First-principles data

compound  symmetry  case  experimental value  method  remark  result
Sm₃FeGaS₇  P6₃  -  a = 9.747 Å (powder XRD)  PBE  -  lattice constant a 9.797 Å; lattice constant c 6.183 Å
LaCu₂Ge₂  I4/mmm  -  -  PBEsol  -  theoretical band gap 0.00 eV
ordered Mg₀.₅Cd₀.₅SnO₃  Cm  -2% uniaxial strain along [100]  -  PBE  doubtful  hole mass (harmonic mean over directions) 5.172 m_e
perovskite-type Sc₃InB  -  -  volume = 18.96 Å³/atom (diffraction)  CHGNet 0.3.0 (machine-learned potential)  -  volume 20.3 Å³/atom
AgTl  P4/mmm  -  -  PBE  without LO-TO splitting  top optical phonon 95 cm-1
Zn₄P₂S  P4/mmm  -  -  PBE  -  volume 18.1 Å³/atom
HgP2  P43212  -  -  PBEsol  -  mean electron mass 0.19 m_e
ordered Ga₀.₇₅Al₀.₂₅P  Amm2  -1.5% biaxial strain in the (001) plane  -  PBEsol  -  longest distance from Al to its first shell of neighbours 2.349 Å; strain normal to the (001) plane 1.383 %
K₂TaVS₆  P4/mmm  -  -  LDA  doubtful  density of states within about 0.2 eV of the Fermi level 0.592 states/eV per atom
WNbCo4  F-43m  -  -  PBE  -  density of states within about 0.2 eV of the Fermi level 1.686 states/eV per atom; spin polarisation near the Fermi level -6.72 %; largest spin moment on one atom 0.169 μB
ordered InSb₀.₅As₀.₅  P4̄m2  P-4m2 order with 67% unlike pairs  -  HSEsol  doubtful: it includes the strain energy of another functional's geometry  energy relative to the Pmm2 order 2.444 meV/atom
Na2NiF4  Pbam  -  -  r2SCAN  -  largest spin moment on one atom 1.760 μB
Pb₂SnTiO₆  Imm2  -  -  MACE-MPA-0 (machine-learned potential)  -  volume 13.6 Å³/atom
B2 HfRu  Pm3̄m  -  -  rSCAN  -  density of states within about 0.2 eV of the Fermi level 0.189 states/eV per atom; mean Fermi velocity 7.733 10⁵ m/s; shear modulus (Hill average) 107.7 GPa; Young's modulus (Hill average) 276.3 GPa; elastic constant C11 413.5 GPa; elastic constant C12 110.8 GPa
LiCu₂NiF₇  C2/c  -  -  r2SCAN  -  theoretical gap between filled and empty bands at the mesh's k-points, which can be wider than the band gap (0 if under 0.1 eV) 1.38 eV
ZrSi₃C₂Ge₂  P3m1  -  -  PBEsol  -  energy of formation 0.10 eV/atom
Na₂PdI₆  Fm3̄m  -  -  PBEsol  without LO-TO splitting  top optical phonon 214 cm-1
Ba₄La₂Fe₇O₁₅  Cmmm  -  -  PBE+U  -  lattice constant a 4.081 Å; lattice constant b 51.50 Å; lattice constant c 3.975 Å
MgO  Fm3̄m  -0.75% uniaxial strain along [110]  -  GLLB-SC  -  mean electron mass 0.41 m_e
BeZnS₂  P3m1  +1.5% biaxial strain in the (0001) plane  -  PBEsol  -  theoretical band gap 2.96 eV
SrZrAs₂  R3̄m  -  -  PBEsol  -  volume 24.1 Å³/atom
Ni₂MnGa  I4/mmm  +1.5% uniaxial strain along [100]  unstrained Ni2MnGa (L2_1 austenite, Fm-3m): ordered moment = 3.84 μB (for Mn, neutron diffraction)  PBEsol  -  density of states within about 0.2 eV of the Fermi level 0.489 states/eV per atom; mean Fermi velocity 4.253 10⁵ m/s; spin polarisation near the Fermi level -1.49 %; largest spin moment on one atom 3.126 μB; energy relative to the unstrained cell 1.221 meV/atom; uniaxial stress, positive in tension 2.059 GPa
B3 ZnO  -  +3% uniaxial strain along [111]  ZnO (P63mc): highest zone-centre phonon = 552 cm⁻¹ (the silent B1 mode, at 10 K, by inelastic neutron scattering, on a single crystal)  Tersoff (force field)  without LO-TO splitting  top optical phonon 649 cm-1
SiC  P6̄m2  -  SiC (phase not stated): bulk modulus = 226.5 GPa (ceramic, hot-pressed with AlN sintering aid, ultrasonic)  PET-OMat-S (machine-learned potential)  -  bulk modulus 181 GPa
In2GaAlS6  R3  -  -  PBEsol  -  volume 19.6 Å³/atom
MgNiGeO₄  Imma  -  -  PBE+U  -  net moment 0.00 μB/atom
TiMo₆Al  Pm3̄  +3% uniaxial strain along [111]  -  PET-OMat-S (machine-learned potential)  -  energy relative to the unstrained cell 9.551 meV/atom; uniaxial stress, positive in tension 6.637 GPa
Ti₂N₂O  Cmc2₁  on the lattice of Ge2N2O  -  PBEsol  -  hole mass (harmonic mean over directions) 2.568 m_e
Sn₃S₂Se₄  -  freestanding sheet, -0.8% biaxial strain in its plane  -  optB88-vdW  doubtful  electron affinity 5.38 eV
Pb₂AlTaO₆  P4/mmm  -0.5% biaxial strain in the (001) plane  -  PBE  doubtful  mean electron mass 0.43 m_e
Sb4SeTe5  R-3m  -  -  optB88-vdW  -  volume 33.3 Å³/atom
CsRbYTlCl₆  F4̄3m  -  -  PBEsol  -  lowest optical phonon at the zone centre (negative if imaginary) -56.26 cm⁻¹